{"formula": "SnMnGe", "sg": "I4mm", "xc": "PBEsol", "volume per atom [Å³ per atom]": 17.2}
{"formula": "potassium thioarsenate (K3AsS4)", "sg": "I-43m", "xc": "HSE06", "volume per atom [Å³ per atom]": 28.9}
{"formula": "BaNa4Y4", "sg": "I4/mmm", "xc": "PET-OMat-S (machine-learned potential)", "volume per atom [Å³ per atom]": 35.7}
{"formula": "Cd2Al2Se3Te2", "sg": "P-3m1", "case": "-1.5% biaxial strain in the (0001) plane", "xc": "HSE06+D3", "volume per atom [Å³ per atom]": 26.8}
{"formula": "ordered BCl1.5I1.5", "sg": "P-6", "case": "at 1.5 GPa", "xc": "PET-OMAD-S+D3(BJ) (machine-learned potential)", "volume per atom [Å³ per atom]": 27.2}
{"formula": "krypton (Kr)", "sg": "Fm-3m", "case": "at 4.5 GPa", "xc": "r2SCAN+D3(BJ)", "volume per atom [Å³ per atom]": 31.6}
{"formula": "Pd3S", "sg": "Cmcm", "case": "under biaxial strain of +2% in the (010) plane", "xc": "r2SCAN", "volume per atom [Å³ per atom]": 16.1}
{"formula": "C4H4N2O3", "sg": "P-1", "case": "at 6 GPa", "xc": "HSE06+D3", "volume per atom [Å³ per atom]": 7.5, "experimental value": "C4H4N2O3 (P-1) at ambient pressure: volume 9.08 Å³/atom (150 K, diffraction)"}
{"formula": "CuSrBaP2", "sg": "Cmc2_1", "case": "under biaxial strain of +2% in the (001) plane", "xc": "PBEsol", "volume per atom [Å³ per atom]": 26.7}
{"formula": "Cd2HgBeTe4", "sg": "Cm", "xc": "PET-OMat-S (machine-learned potential)", "volume per atom [Å³ per atom]": 32.6}
{"formula": "CoRu3MoTi3", "sg": "P4mm", "case": "under biaxial strain of +2% in the (100) plane", "xc": "CHGNet 0.3.0 (machine-learned potential)", "volume per atom [Å³ per atom]": 14.5}
{"formula": "Pt10Pd4CoFe", "sg": "C2/m", "xc": "r2SCAN", "volume per atom [Å³ per atom]": 15.2}